Crystal & Symmetry & Case & Functional & Remark & Volume per atom [Å3/atom] & measured \\
\hline
cubic BaTiO3 & Pm-3m & - & GGA-PBE & - & 13.1 & volume = 12.86 Å³/atom (diffraction) \\
hexagonal CaCo2Ag3 & P6/mmm & - & GGA-PBE & - & 18.4 & - \\
orthorhombic Sn2SiGeO8 & Pmmm & biaxial ε∥ = +2%, (001) plane & GGA-PBEsol & - & 10.9 & - \\
BaScO2I & Cmcm & - & r2SCAN+D3(BJ) & - & 24.0 & - \\
zinc-blende ZnS & - & biaxial ε∥ = +3%, (001) plane & Stillinger-Weber (force field) & - & 20.2 & unstrained ZnS (F-43m): volume = 20.51 Å³/atom (diffraction) \\
α-Pt2Si & - & 2.5 GPa & GGA-PBE & - & 15.6 & Pt2Si (I4/mmm) at ambient pressure: volume = 15.49 Å³/atom (diffraction) \\
orthorhombic CdZnSnO4 & Pmma & +3% uniaxial deformation along [001] & SevenNet-l3i5 (machine-learned potential) & - & 13.6 & - \\
tetragonal SnGe & I-4m2 & - & GGA-PBEsol & - & 22.6 & - \\
trigonal Sr2SbNbTe6 & P-3m1 & - & MACE-MPA-0 (machine-learned potential) & - & 34.6 & - \\
tetragonal Al4P3As & P-4m2 & - & GGA-PBE & - & 21.5 & - \\
tetragonal VWN2Se2 & P4/mmm & biaxial ε∥ = -3%, (001) plane & PBE+D3(BJ) & - & 13.4 & - \\
monoclinic CdCu3O4 & Pm & biaxial ε∥ = +2.4%, (001) plane & GGA-PBEsol & - & 11.9 & - \\
Hg2SeTe & P-4m2 & - & PET-OMAD-S (machine-learned potential) & - & 31.7 & - \\
monoclinic Ga4PAsSb2 & Cm & - & PET-OMAD-S (machine-learned potential) & - & 24.7 & - \\
rhombohedral Li2SbNbO6 & R-3 & +1% uniaxial deformation along [11-20] & PET-OMat-S (machine-learned potential) & - & 11.0 & - \\
Co2NiCu & R3m & - & GGA-PBEsol & - & 10.6 & - \\
monoclinic In5N2As3 & C2 & - & r²SCAN & - & 22.4 & - \\
trigonal Ni2Al & P-3m1 & - & SevenNet-l3i5 (machine-learned potential) & - & 11.5 & - \\
NbSiC2 & P3m1 & - & PET-OMat-S (machine-learned potential) & - & 12.5 & - \\
tetragonal Sr3Ti2RuO9 & P4/mmm & - & GGA-PBEsol & doubtful & 11.8 & - \\
hexagonal PrCr2Al9 & P6/mmm & - & GGA-PBE & - & 17.9 & - \\
hexagonal InScO3 & P63/mmc & biaxial ε∥ = +1.5%, (0001) plane & MACE-MPA-0 (machine-learned potential) & - & 13.4 & - \\
B2 CoAl & Pm-3m & +0.75% uniaxial deformation along [001] & MEAM (force field) & - & 11.7 & - \\
PbSb2O6-type CaSb2O6 & P-31m & - & SevenNet-0 (machine-learned potential) & - & 13.9 & volume = 13.27 Å³/atom (294 K, diffraction) \\
tetragonal Hf2TiVN4 & P4mm & - & r²SCAN & - & 10.5 & - \\
trigonal Tl2AuInCl6 & P-3m1 & - & GGA-PBE & - & 31.4 & - \\
trigonal Cd2SSe & P3m1 & +1% uniaxial deformation along [0001] & MACE-MPA-0+D3(BJ) (machine-learned potential) & - & 27.2 & - \\
rhombohedral NiPd & R-3m & - & PET-OMat-S (machine-learned potential) & - & 13.3 & - \\
tetragonal Cu2InGaSe4 & I-4 & biaxial ε∥ = -2%, (001) plane & PET-MAD-S 1.6 (machine-learned potential) & - & 22.9 & - \\
half-Heusler MnPtSn & F-43m & - & PET-OMat-S (machine-learned potential) & - & 20.0 & volume = 20.48 Å³/atom (diffraction) \\
cubic ErAuAl & F-43m & - & r²SCAN & doubtful & 23.3 & - \\
rhombohedral CoPd & R-3m & -1.5% uniaxial deformation along [0001] & GGA-PBEsol & - & 12.7 & - \\